DFT results

Task: estimate the BLYP result for tetragonal lanthanum oxyfluoride.
Answer: energy difference ΔE with respect to the R-3m phase -3.97 meV/atom

Task: estimate the DFT-LDA result for Ge2Si3C3Sn2 (space group R3m, #160) (-1% biaxial strain in the (0001) plane) (remark: doubtful: the k-mesh, or the interpolation on it, may be too coarse).
Answer: N(E) within ~0.2 eV of E_F 0.090 states/eV per atom

Task: estimate the PET-OMat-S (machine-learned potential) result for NiCu7In4 (space group P-3m1, #164) (at 12 GPa).
Answer: atomic volume 13.7 Å^3/atom

Q: What does rVV10 give for CdGe2SnO5 (space group P3m1, #156) (on the lattice of ZnGe2SnO5)?
A: The nearest-neighbor distance averaged over all atoms is 2.106 Å and the average Cd-site bond length (3 nearest neighbors) is 2.082 Å.

Q: What does GGA-PBEsol give for a two-dimensional crystal of ZrSnSe2Te2 (+3% biaxial strain in its plane)?
A: The nearest-neighbor distance averaged over all atoms is 2.760 Å, the distance between the outermost atomic planes is 3.318 Å, the d_min(Sn–first shell) is 2.783 Å and the longest Sn–neighbour distance in the first coordination sphere is 2.991 Å.

Task: estimate the LAK result for CrTe2 (space group Pa-3) (no spin).
Answer: atomic volume 24.4 Å^3/atom

Q: What does GGA-PBE give for Ir2NiCuAl4 (space group Cmmm, #65) (+1.2% uniaxial strain along [010])?
A: The atomic volume is 13.3 Å^3/atom.

Task: estimate the GGA-PBE result for Ta2Nb2MoC5 (space group R-3m, #166).
Answer: computed energy gap 0.00 eV

Task: estimate the HSE06@PBE result for NaTaN2 (space group R-3m, #166).
Answer: computed energy gap 2.33 eV

Q: What does PET-OMat-S (machine-learned potential) give for HfWTi3C5 (space group R3m)?
A: The C44 is 191.4 GPa.

Q: What does PBE+D3(BJ) give for α-quartz silica (+0.75% biaxial strain in the (0001) plane) (remark: doubtful)?
A: The hole effective mass m_h* harmonically averaged over directions is 3.034 m₀.

Task: estimate the PW91 result for Ni2MnIn (space group Fm-3m, #225) (-0.8% biaxial strain in the (001) plane).
Answer: computed energy gap 0.00 eV

Task: estimate the DFT-LDA result for C49 titanium disilicide (+0.75% uniaxial strain along [010]).
Answer: computed energy gap 0.00 eV
In experiments on unstrained TiSi2 (C49, Cmcm), the band gap is 0 eV (metallic, no gap).

Task: estimate the DFT-LDA result for Hf3NbFe8 (space group P3m1, #156) (spins ferromagnetic).
Answer: N(E) within ~0.4 eV of E_F 1.192 states/eV per atom, DOS spin polarization near E_F -8.32 % and largest on-site spin moment 1.579 μB

Task: estimate the MACE-MPA-0+D3(BJ) (machine-learned potential) result for wurtzite boron nitride.
Answer: atomic volume 5.8 Å^3/atom
Experimentally, BN (F-43m) has a volume of 5.91 Å³/atom (diffraction).

Q: What does GGA-PBEsol give for YScSi2O7 (space group C2) (+2% uniaxial strain along [100], other dimensions held)?
A: The energy relative to the unstrained structure is 4.120 meV/atom and the longitudinal stress in uniaxial tension (+) or compression (−) is 5.788 GPa.

Q: What does GGA-PBE give for TiNiCuAl (space group P4mm, #99)?
A: The lowest ω_opt(Γ) (< 0 if imaginary) is 145.1 cm⁻¹.

Q: What does optB88-vdW give for ZrPtS2Se2 (space group C2/m, #12) (remark: doubtful: it includes the strain energy of another functional's geometry)?
A: The formation energy from the elements is -0.93 eV per atom.

Task: estimate the r²SCAN result for HfWO5 (space group I4mm, #107).
Answer: m_e* 0.48 m₀

Task: estimate the GGA-PBEsol result for KSrCO3F (space group P-6m2, #187) (-0.75% uniaxial strain along [0001]) (remark: without LO-TO splitting).
Answer: ω_max(Γ) 1430 cm⁻¹

Task: estimate the rev-vdW-DF2 result for BaFe2P2 (space group I4/mmm, #139).
Answer: N(E) within ~0.2 eV of E_F 0.520 states/eV per atom

Q: What does PET-MAD-S 1.6+D3(BJ) (machine-learned potential) give for ZnN2O6 (space group Pa-3, #205) (+3% uniaxial strain along [111])?
A: The energy relative to the unstrained structure is 1.863 meV/atom and the longitudinal stress in uniaxial tension (+) or compression (−) is 1.780 GPa.

Task: estimate the GGA-PBE result for Ti2Ag (space group P63/mmc, #194) (on the lattice of Ti2Ga).
Answer: N(E) within ~0.2 eV of E_F 1.333 states/eV per atom, DOS spin polarization near E_F 11.96 %, largest on-site spin moment 0.730 μB, direction-averaged ω_p 3.459 eV, in-plane Drude plasma frequency 2.483 eV and Drude plasma energy ħω_p along the c axis 4.854 eV

Q: What does GGA-PBE give for Cu2NiTi3S8 (space group R-3m)?
A: The magnetic moment per atom is 0.11 μ_B/atom.

Task: estimate the PET-OMAD-S (machine-learned potential) result for CsRbZrCl6 (space group F-43m, #216) (-1.6% uniaxial strain along [110]).
Answer: atomic volume 29.6 Å^3/atom

Task: estimate the GGA-PBE result for ordered ZnSe0.4Te0.6 (space group I-4m2, #119).
Answer: C13 37.25 GPa, C33 67.61 GPa, C44 30.86 GPa, ν (Hill average) 0.287, speed of sound (longitudinal, polycrystalline) 3.870 km/s and transverse acoustic velocity v_T in polycrystalline form 2.117 km/s

Task: estimate the GGA-PBE result for WMo2N3 (space group P-6m2).
Answer: N(E) within ~0.4 eV of E_F 0.458 states/eV per atom

Task: estimate the AM05 result for KMgScN2 (space group P-4m2) (+0.8% uniaxial strain along [001]).
Answer: atomic volume 19.2 Å^3/atom

Task: estimate the PBE+U result for GdBN2 (space group R-3c).
Answer: formation energy from the elements -1.57 eV per atom

Task: estimate the GGA-PBEsol result for a two-dimensional crystal of ZrSe2 (zirconium diselenide) (+1.2% uniaxial strain along a shortest lattice vector).
Answer: VBM depth below vacuum 5.53 eV

Task: estimate the SCAN result for Sb4PAs3 (space group Pmm2, #25) (on the lattice of In4PAs3).
Answer: computed energy gap 0.00 eV

Q: What does GGA-PBE give for CsSrF3 (cesium strontium fluoride) (space group Pm-3m, #221) (remark: doubtful; without LO-TO splitting)?
A: The ω_max(Γ) is 338 cm⁻¹.